First-principles data

[GGA-PBE] Cs10Cu2Se5Te2 (Cm, no. 8): net magnetization = 0.00 μ_B/atom
[r²SCAN] B2Be5F16 (C2, no. 5): density ρ = 2.22 g/cm³, energy relative to competing phases = 13 meV/atom, atomization energy per atom = 5.29 eV per atom
[the RPA on formation and cohesion (on PBEsol's orbitals)] BeAl2S4 (I-4): RPA formation energy = -1.31 eV per atom, RPA atomization energy per atom = 4.21 eV per atom
[r²SCAN+U] LiNi3FeO5 (Cm): computed VBM–CBM gap = 2.50 eV
[r²SCAN] CaLu2HfO4F4 (I-4): formation energy per atom = -3.99 eV per atom
[r²SCAN+U+rVV10] SrCrTeO6 (C2): density ρ = 4.99 g/cm³, energy relative to competing phases = 16 meV/atom
[r²SCAN] AlB6NpU (Pbam, no. 55): net magnetization = 0.00 μ_B/atom
[PBEsol+DMFT at 600 K with a fixed double counting] B4CrZr (P6/mmm, no. 191), double counting: fixed, kelvin: 600: magnetic-ion contribution to the states at the poorer edge of the DMFT gap (0 if there is no gap or a wide band sets it) = 0.0 %
[PBE0] triclinic BNdO3 (remark: 4f moments left out): net magnetization = 0.00 μ_B/atom
[GGA-PBE] B2Co4Fe3Mn2 (Cmmm, no. 65): formation energy per atom = -0.18 eV per atom
[GGA-PBE] As4F2O9Si2 (C2, no. 5): density ρ = 2.86 g/cm³, atomization energy per atom = 4.91 eV per atom
[r²SCAN+rVV10] AuBrS4W2 (Pmc2_1, no. 26): cell volume per atom = 21.2 Å³ per atom
[r²SCAN] AgLaF4 (I4/mcm): density ρ = 5.59 g/cm³, energy relative to competing phases = 51 meV/atom, atomization energy per atom = 5.05 eV per atom
[r²SCAN+rVV10] Cl6Cs2PbPd (Fm-3m, no. 225): formation energy per atom = -1.61 eV per atom
[GGA-PBE] LaZn2Al2 (I4/mmm): net magnetization = 0.00 μ_B/atom
[GGA-PBE] Rb2Tl(BF4)3 (Imm2): computed lowest direct bandgap = 6.68 eV
[r²SCAN] CsKPdPo2 (Pmmn, no. 59): density ρ = 6.04 g/cm³, energy relative to competing phases = 13 meV/atom, atomization energy per atom = 2.79 eV per atom
[GGA-PBE] AuK2 (I4/mcm, no. 140): net magnetization = 0.00 μ_B/atom
[an optimally tuned hybrid (PBE-based)] Hg3I2S2 (I2_13, no. 199): optimally tuned short-range exact-exchange fraction = 37.6 %, spread Ω of the Wannier function used in the optimal tuning = 3.21 Å²
[HSE] RbCl (Pm-3m): cell volume per atom = 31.3 Å³ per atom; vs measured: RbCl (Fm-3m): volume 35.60 Å³/atom (diffraction)
[r²SCAN] Sc3BePb (Pm-3m): net magnetization = 0.00 μ_B/atom
[r²SCAN] In2ScSn2 (Cmmm, no. 65): formation energy per atom = -0.20 eV per atom
[r²SCAN] NaO3V (C2/c, no. 15): computed VBM–CBM gap = 2.66 eV
[r²SCAN] Th3GeO4 (P-3m1): cell volume per atom = 18.0 Å³ per atom